First-principles data

At the PET-OMat-S (machine-learned potential) level, a neutral Se vacancy (next to 4 In and 2 Sb) in a sheet of InSbSe3 (20-atom cell, from the pure elements) shows a defect formation energy of 1.6 eV.

According to r2SCAN+D3(BJ)-ATM, indium-site zinc (Zn_In) in tetragonal InSc3N4 (P4/mmm) (1 in every 4 substituted) (remark: doubtful) has a total magnetic moment per cell of 0.443 μ_B and a largest single-site spin moment (m_max) of 0.071 μ_B.

At the RPBE level, tetragonal WTeMo2O12 (P4) shows an atomic volume of 14 Å^3/atom.

At the DFT-PBE level, a (10-10)-oriented trigonal In3Ag2 surface (P-3m1) (4.1 Å slab) shows a mean nearest-neighbour distance of 2.920 Å, a film thickness t from the outermost nuclear positions of 2.772 Å and a shortest nearest-neighbor distance of 2.910 Å.

According to HSE06@PBE, PbCl2-type BaCl2 has a calculated widest gap in the density of states around E_F of 6.445 eV and a calculated HOMO-LUMO gap of 6.445 eV.

At the GFN1-xTB (tight binding) level, a neutral oxygen interstitial defect (O_i) in trigonal CSi2 (P3m1) (24-site supercell) (remark: doubtful: the cells may differ in a second way, such as a distortion that only some of them made, so their differences needn't come from the stated change) shows an electronic density of states near the Fermi level (within about 0.4 eV) of 0.171 states/eV per atom.

According to HSE06@PBE, rhombohedral ZnCd3Te3S (R3m) has a calculated bandgap energy of 1.4 eV.

According to EAM (force field), tetragonal PdCoFe (I4mm) has a bulk modulus K of 165 GPa.

At the DFT-r2SCAN level, the (010) surface of GeSiO4 (Cmmm) (15.3 Å film) shows an ionization energy of 8.0 eV.

At the PET-OMAD-S (machine-learned potential) level, orthorhombic CaSr3Si8 (C222) shows a formation energy from the elements of -0.4 eV/atom.

At the HSE06@PBE level, a (110) thin film of SrF2 (roughly 8 Å in thickness, outermost Sr sites occupied by Ba) shows an ionization energy of 7.9 eV.

According to LAK, trigonal Sn3In3Au3Pd5Cd (P31m) (far configuration) has an electronic density of states near the Fermi level (within about 0.4 eV) of 0.320 states/eV per atom.

At the SCAN level, trigonal TiZrHfN3 (P3m1) shows an electronic density of states near the Fermi level (within about 0.4 eV) of 0.342 states/eV per atom.

At the DFT (LDA) level, AlGe2TaO8 (I-4m2) shows a density of 6.473 g cm⁻³, a mean nearest-neighbour distance of 1.773 Å, an a-axis length of 6.294 Å, a lattice parameter c of 6.233 Å and an average distance from Ge to its 4 nearest neighbors of 1.738 Å.

According to DFT-r2SCAN, a (11-20)-oriented rhombohedral Al2O3 surface (R3m) (7.5 Å slab) has an EA of 3.0 eV. When Al2O3 (phase not stated) is measured, the electron affinity is 1.92 eV.

At the DFT-PBEsol level, the (100) surface of Zr2Ti2NbN5 (C2/m) (17.9 Å film) shows a mean nearest-neighbour distance of 2.091 Å, a film thickness t from the outermost nuclear positions of 16.67 Å and a shortest nearest-neighbor distance of 1.904 Å.

According to MACE-MPA-0 (machine-learned potential), a neutral nitrogen interstitial defect (N_i) in MnP-type FeP (Pnma) (in the iron-rich limit, using a cell of 32 atoms) has a defect formation energy of 2.1 eV.

At the DFT-r2SCAN level, monoclinic Al3GaPSbAs2 (Pm) shows an average distance from As to its 4 nearest neighbors of 2.478 Å and an average distance from Sb to its 4 nearest neighbors of 2.614 Å.

According to DFT-r2SCAN, a (11-20)-oriented rhombohedral InAl3AsSb3 surface (R3m) (17.3 Å slab) has an ionization energy of 4.8 eV.

At the DFT-PBE level, a (010)-oriented orthorhombic Zn2MgSe3 surface (Imm2) (6.1 Å slab) shows an ionization energy of 6.1 eV.

At the DFT (LDA) level, a neutral oxygen self-interstitial (O_i) in orthorhombic GeSi3O8 (Cmmm) (24-site supercell) shows a calculated widest gap in the density of states around E_F of 3.877 eV and a calculated HOMO-LUMO gap of 3.877 eV.

At the HSE06@PBE level, the (001) surface of Zn2Te3O8 (C2/c) (11.5 Å film) shows a calculated bandgap energy of 4.8 eV. Experimentally, bulk Zn2Te3O8 (C2/c) has a band gap of 3.75 eV (single crystal, optical absorption).

At the DFT-r2SCAN level, a (110)-oriented cubic AlN surface (F-43m) (6.2 Å slab) shows an EA of 2.9 eV. Measurements on AlN (P63mc) find an electron affinity of 1.9 eV.

At the DFT-r2SCAN level, oxygen-site phosphorus (P_O) (site 7 of 8) in trigonal Zn7MgO8 (P3m1) (1 in every 24 substituted) shows a total magnetic moment per cell of 1 μ_B and a largest single-site spin moment (m_max) of 0.270 μ_B.

According to DFT-PBEsol, a (110)-oriented zinc blende SiGe surface (7.9-Å-thick slab passivated with hydrogen) has a calculated lowest direct bandgap of 1.143 eV.

At the DFT-PBEsol level, the (010) surface of TaNbAs4 (Cm) (10.1 Å film) shows a surface energy per unit area of 1.8 J/m².

According to DFT-PBE, a (11-20)-oriented trigonal AlIn2AsSb2 surface (P3m1) (9.0 Å slab) has a mean nearest-neighbour distance of 2.676 Å, a film thickness t from the outermost nuclear positions of 7.728 Å and a shortest nearest-neighbor distance of 2.652 Å.

At the LAK level, tantalum-site gallium (Ga_Ta) (site 2 of 2) in hexagonal TaC (P63mc) (1 in every 16 substituted) shows an electronic density of states near the Fermi level (within about 0.4 eV) of 0.366 states/eV per atom.

At the DFT-PBEsol level, As substituting for S (4-fold site) in AgTaS3 (Cmcm) (1 in 18) shows an electronic density of states near the Fermi level (within about 0.4 eV) of 0.149 states/eV per atom.

At the RPBE level, a (110)-oriented cubic BiIn surface (F-43m) (19.4 Å slab) (remark: doubtful) shows an electronic density of states near the Fermi level (within about 0.2 eV) of 0.053 states/eV per atom.

According to PBE+D3, orthorhombic Al2PAs (Pmn21) has an atomic volume of 22 Å^3/atom.

According to HSE06@PBE, a neutral chlorine vacancy (V_Cl) (site 2 of 4) in monoclinic AuKCl4 (P21/c) (24-site supercell) (remark: doubtful) has a calculated HOMO-LUMO gap of 1.855 eV, a total magnetic moment per cell of 1 μ_B and a largest single-site spin moment (m_max) of 0.374 μ_B.